Compound; Space group; System; experiment; Theory; Remark; Result
Nb4Pb4C5Ge3; P3m1; -; -; DFT (LDA); doubtful: it includes the strain energy of another functional's geometry; formation energy from the elements 0.82 eV atom⁻¹
InGaS2; -; free-standing 2D crystal, at the lattice parameters of InGaSe2; -; HSEsol; doubtful; electron affinity (EA) 4.92 eV
Pt2NiCu3; P-3m1; -; -; DFT-PBE; -; volume per atom 13.3 Å3/atom
Ge2SeTe; -; sheet, +2% biaxial strain in its plane; -; DFT-r2SCAN; -; m_e* 0.21 m0
ZrFe6Ge6; P6/mmm; -; volume 13.59 Å³/atom (diffraction); DFT-PBE; -; volume per atom 13.8 Å3/atom
W4PI; P4mm; -; -; MACE-MPA-0 (machine-learned potential); doubtful: it includes the strain energy of another functional's geometry; formation energy from the elements 0.22 eV atom⁻¹
Pb2SnTiO6; P4/mmm; -; -; DFT-PBE; -; calculated bandgap energy 1.74 eV
CsCl-type cesium bromide; Pm-3m; at 3 GPa; -; PBEsol+D3; -; m_e* 0.46 m0
In4PAs3; P-43m; -; -; HSE06+D3(BJ); -; calculated bandgap energy 0.66 eV
FeNiSi4; R-3m; -; -; optB86b-vdW; -; calculated bandgap energy 0.00 eV
BiSbSe2Te; R3m; +2% uniaxial strain along [1-100], other dimensions held; unstrained BiSbSe2Te (alloy, R-3m): band gap 0.16 eV (300 K, onset of infrared transmittance); HSE06@PBE; doubtful: the gap is so narrow that the bands may be crossed or inverted; calculated bandgap energy 0.03 eV
Ti3Hf2C2N3; I4/mmm; +0.8% biaxial strain in the (001) plane; -; DFT-PBE; -; volume per atom 11.0 Å3/atom
Ti2Cl3I3; Amm2; -; -; DFT-PBE; doubtful; "mean density of states in a window of roughly ±0.2 eV centred on E_F 0.541 states/eV per atom; spin polarisation of the electronic states near the Fermi level 43.51 %"
Pd3AuCuSn; P3m1; -; -; DFT-PBE; -; "mean density of states in a window of roughly ±0.2 eV centred on E_F 0.405 states/eV per atom; direction-averaged ω_p 5.578 eV; free-carrier plasma energy in the ab plane 5.983 eV; intraband plasma energy for polarisation parallel to the c axis 4.661 eV; direction-averaged ρλ 11.14 10⁻¹⁶ Ω m²; ρ_0λ within the basal plane 9.956 10⁻¹⁶ Ω m²"
MgGeO2; C2/m; at 10 GPa; -; rev-vdW-DF2; doubtful: the k-points may have missed a band edge, or a crossing of bands; m_e* 0.53 m0
SnSi7; P-43m; +1% biaxial strain in the (001) plane; -; GW (G₀W₀@PBE); -; calculated smallest valence-to-conduction band gap at the same k-point 0.565 eV
In2Al3BN6; Cm; -; -; DFT-PBEsol; -; ⟨d_NN⟩ (In site, 4-fold coordination) 2.118 Å
CaZnAsI; P3m1; -; -; PET-MAD-S 1.6+D3(BJ) (machine-learned potential); -; formation energy from the elements -0.89 eV atom⁻¹
Ba2ZrTiO6; P4/mmm; (001) biaxial strain, ε = -1%; -; DFT-PBE; -; "unit-cell parameter a 5.765 Å; c-axis lattice parameter 4.182 Å; D_calc 6.091 g/cc; mean distance to the closest neighbouring atom 2.191 Å; shortest Ba–neighbor distance in the first coordination shell 2.882 Å; longest Ba bond length in the first coordination shell 2.921 Å"
ReMn2Si; Fm-3m; -; -; DFT (LDA); doubtful: it includes the strain energy of another functional's geometry; formation energy from the elements -0.21 eV atom⁻¹
YAl3O6; R3; on the lattice of ScAl3O6; -; DFT-PBEsol; -; "mean distance to the closest neighbouring atom 1.885 Å; ⟨d_NN⟩ (Y site, 6-fold coordination) 2.268 Å"
Sb2SeTe2; -; sheet, +2.25% biaxial strain in its plane; -; DFT-r2SCAN; doubtful; electron affinity (EA) 4.89 eV
SrAl2ZrO6; Imm2; at 6 GPa; -; DFT-PBEsol; -; m_e* 1.15 m0
Hf2GeSiO8; I-4; -; -; DFT-PBEsol; -; volume per atom 10.0 Å3/atom
2H-tungsten diselenide; P6_3/mmc; -3.6% biaxial strain in (0001), no Poisson relaxation; unstrained WSe2 (P63/mmc): highest zone-centre phonon 310 cm⁻¹ (resonant Raman scattering); PET-OMat-S+D3(BJ) (machine-learned potential); without LO-TO splitting; highest phonon wavenumber at q = 0 (without LO–TO splitting) 315 cm^-1
KScRu2O6; P4/mmm; -; -; DFT-PBE; -; volume per atom 11.8 Å3/atom
manganese bromide; -; free-standing 2D crystal, both in-plane lattice constants changed by +0.5%; -; DFT-PBEsol; -; lowest zone-center optical phonon frequency (negative if imaginary) 86.49 cm^-1
Ta2CrSi6; C222; -; -; r²SCAN+rVV10; doubtful: it includes the strain energy of another functional's geometry; formation energy from the elements -0.33 eV atom⁻¹
CdMn5S6; C2/m; -; -; MACE-MPA-0 (machine-learned potential); not the ground state; formation energy from the elements -0.50 eV atom⁻¹
triiron aluminide; Fm-3m; at 5 GPa; -; DFT-PBEsol; without LO-TO splitting; highest phonon wavenumber at q = 0 (without LO–TO splitting) 383 cm^-1
InAlN2; P3m1; on the lattice of ScAlN2; -; MACE-MPA-0 (machine-learned potential); -; bulk modulus B 185 GPa
Al2ScInN4; P2/m; +1.6% uniaxial strain along [001]; -; DFT-PBEsol; doubtful; hole effective mass (harmonic mean over directions) 0.641 m0